Q: What does DFT (r2SCAN) give for HfGe3Si2N8 (No. 160)?
A: The lattice constant a is 5.839 Å and the lattice constant c is 14.19 Å.

Task: estimate the HISS+SOC result for TaYN2O (No. 26).
Answer: calculated band gap 4.16 eV
In experiments on TaYN2O (alloy, Pnma), the band gap is 2.1 eV (diffuse reflectance).

Task: estimate the rMS-RPBEl result for Rh substituting for Mg in wurtzite MgTe (P63mc) (1 in 18).
Answer: net spin moment of the cell 3.001 μB and largest spin moment on one atom 1.669 μB

Q: What does hybrid DFT (HSE06) give for Au substituting for Pd (13-fold site) in Zr3Pd2Zn (P4mm) (1 in 8)?
A: The substitution energy is 0.49 eV.

Q: What does r2SCAN+rVV10 give for the (111) surface of Fr2WBr6 (Fm-3m) (12.3 Å film)?
A: The density of states within about 0.2 eV of the Fermi level is 1.411 states/eV per atom.

Q: What does PBEsol+D3(BJ) give for the AlGaSSe2(0 1 0) surface (No. 9) (t_film = 11.5 Å)?
A: The electron affinity is 3.72 eV.

Q: What does DFT (PBEsol) give for Au at the Rh position in NiRh3La2 (No. 166) (1/12 substitution)?
A: The substitution energy is 0.00 eV.

Task: estimate the SevenNet-0 (machine-learned potential) result for Mo substituting for Ti in Ti3Al (P63/mmc) (1 in 18).
Answer: substitution energy -0.26 eV